Computed values

When monoclinic Cd2Mg3Se2Te3 (space group Cm, No. 8) is calculated with revPBE, the calculated band gap is 1.45 eV.
When willemite-II Si3N4 (space group I-43d) (+2% uniaxial strain along [111], other dimensions held) is calculated with DFT (PBEsol), the strain energy per atom is 6.275 meV per atom and the tension-positive uniaxial stress is 10.31 GPa.
We ran r²SCAN+D3(BJ) on trigonal scandium indium nitride Sc2InN3 (space group P-3m1, No. 164) (under biaxial strain of +2% in the (10-10) plane) (remark: doubtful) and found that its electron effective mass m* is 0.60 m₀.
When orthorhombic iron sulfide FeS (space group Cmme, No. 67) (constrained to the FeSe lattice) is calculated with DFT (LDA), the net magnetic moment μ is 0.00 Bohr magnetons per atom.
We ran SevenNet-l3i5 (machine-learned potential) on AlIn2GaO6 (space group R3) (remark: without LO-TO splitting) and found that its highest phonon wavenumber at q = 0 (without LO–TO splitting) is 635 1/cm.
We ran DFT (PBE) on orthorhombic niobium titanium silicide NbTi3Si4 (space group Pmmm, No. 47) (under biaxial strain of +0.75% in the (100) plane) and found that its near-Fermi-level density of states (DOS, window half-width ≈ 0.2 eV) is 0.619 states/eV per atom, its strain energy per atom is 0.970 meV per atom and its average in-plane stress (tensile positive) is 1.536 GPa.
We ran MACE-MPA-0 (machine-learned potential) on cubic SnSiO3 (space group Pm-3m, No. 221) and found that its GH is 63.03 GPa, its Hill-averaged Young's modulus is 169.8 GPa, its C11 is 199.6 GPa, its C12 is 177.7 GPa, its C44 is 161.3 GPa and its νH is 0.347.
When matlockite-type BiOBr (ε_[100] = +1.5%, uniaxial) is calculated with r²SCAN+D3(BJ), the strain energy per atom is 1.284 meV per atom and the tension-positive uniaxial stress is 1.330 GPa.
We ran PBE+D3 on monoclinic magnesium cadmium zinc oxide Mg2CdZnO4 (space group Pm, No. 6) (remark: doubtful: it includes the strain energy of another functional's geometry) and found that its E_form is -1.92 eV per atom.
When RbSn2AsBr2 (space group P-6m2) is calculated with DFT (PBEsol), the C44 is 19.41 GPa, the νH is 0.321, the polycrystalline P-wave velocity is 3.107 km s⁻¹, the shear sound speed (polycrystalline) is 1.595 km s⁻¹ and the Debye temperature derived from elastic moduli is 169.2 K.
When Sc2InGaO6 (space group P-6m2) is calculated with DFT (PBEsol), the cell volume per atom is 11.9 Å^3/atom.
In experiments on PdMn (CuAuI type, P4/mmm), the ordered moment is 4.4 μB (for Mn, 298 K, neutron diffraction). When tetragonal intermetallic PdMn (space group P4/mmm, No. 123) is calculated with DFT (PBEsol), the near-Fermi-level density of states (DOS, window half-width ≈ 0.4 eV) is 0.531 states/eV per atom and the maximum spin magnetic moment on a single atom is 3.637 μB.
When Pb2BiTaS6 (space group C2/m) is calculated with r²SCAN+rVV10 (remark: doubtful: it includes the strain energy of another functional's geometry), the E_form is -0.73 eV per atom.
When monoclinic WGeSiO6 (space group P2, No. 3) (under biaxial strain of -2% in the (001) plane) is calculated with DFT (PBE), the lattice parameter a is 4.594 angstrom, the b is 6.324 angstrom, the c-axis length is 5.367 angstrom, the ρ is 4.377 g/cc, the nearest-neighbor distance averaged over all atoms is 1.700 angstrom and the shortest Si–X distance (X in the first shell) is 1.633 angstrom.
Measurements on unstrained TiO (C2/m) find a volume of 10.80 Å³/atom (diffraction). We ran DFT (r2SCAN) on monoclinic TiO (under biaxial strain of -1% in the (001) plane) and found that its cell volume per atom is 10.6 Å^3/atom.
We ran MACE-MPA-0 (machine-learned potential) on orthorhombic ZnCuOS (space group Pmmm, No. 47) and found that its E_form is -0.35 eV per atom.
We ran DFT (PBE) on trigonal intermetallic Pd2CuSn (space group P3m1, No. 156) (constrained to the Ag2CuSn lattice) and found that its near-Fermi-level density of states (DOS, window half-width ≈ 0.2 eV) is 0.540 states/eV per atom and its mean Fermi speed is 5.164 10⁵ m/s.
Measurements on Ni3Al (phase not stated) at ambient pressure find a band gap of 0 eV (metallic, no gap). We ran DFT (LDA) on cubic intermetallic Ni3Al (space group Fm-3m, No. 225) (at 3 GPa) and found that its calculated band gap is 0.00 eV.
When trigonal PtSiCSn (space group P3m1, No. 156) (at 6 GPa) is calculated with DFT (PBE), the ΔV/V is -4.833 %.
When tetragonal intermetallic FeCo2Ni (space group P4/mmm, No. 123) (under biaxial strain of -1% in the (100) plane) is calculated with EAM (force field), the strain energy per atom is 0.778 meV per atom and the average in-plane stress (tensile positive) is -1.373 GPa.
When trigonal barium cadmium phosphide BaCd2P2 (space group P-3m1, No. 164) (under biaxial strain of +0.5% in the (11-20) plane) is calculated with DFT (PBE), the perpendicular strain ε⊥ along the (11-20) normal is -0.278 %.
We ran rSCAN on orthorhombic titanium niobium oxide TiNbO4 (space group Cmmm, No. 65) (remark: doubtful: it includes the strain energy of another functional's geometry) and found that its E_form is -3.01 eV per atom.
When trigonal cadmium mercury zinc telluride CdHgZnTe3 (space group P3m1, No. 156) is calculated with DFT (PBE) (remark: without LO-TO splitting), the highest phonon wavenumber at q = 0 (without LO–TO splitting) is 203 1/cm.
When orthorhombic In3GaTe2Se2 (space group F222, No. 22) (under biaxial strain of +0.5% in the (100) plane) is calculated with DFT (PBE), the lattice parameter a is 7.017 angstrom, the b is 11.71 angstrom, the c-axis length is 11.82 angstrom, the ρ is 5.657 g/cc, the nearest-neighbor distance averaged over all atoms is 2.910 angstrom and the shortest Te–X distance (X in the first shell) is 2.840 angstrom.